First-principles data

Ga3Al3SbP2As3 (Cm) was studied in GW (G0W0 from r²SCAN), where its computed band gap equals 1.82 eV.
Experimentally, bulk PbSeO4 (P21/c) has a band gap of 4.3 eV (powder, diffuse reflectance). Within r2SCAN, the lead selenate (001) surface (P21/c) (7.0 Å thin film) is found to have a computed band gap of 3.94 eV.
Pd2Te3 (R-3c) was studied in r2SCAN, where its computed band gap equals 0.00 eV.
In experiments on bulk NiBi (B8_1, P63/mmc), the band gap is 0 eV (a metal, no gap). Within HSE03+SOC, the nickel bismuthide (100) surface (Cmcm) (7.4 Å thin film) is found to have a computed band gap of 0.00 eV.
Within r2SCAN, the MgYPt4Al2 (11-20) surface (R-3m) (8.6 Å thin film) is found to have a computed band gap of 0.00 eV.
CsRbCa2As2 (P4mm) was studied in PBEsol+D3(BJ), where its computed band gap equals 1.49 eV.
the Sr5Ca2 (001) surface (C2/c) (10.6 Å thin film) was studied in r2SCAN, where its computed band gap equals 0.00 eV.
the AlB2-type zirconium diboride (10-11) surface (6.5 Å thin film) was studied in optB88-vdW, where its computed band gap equals 0.00 eV.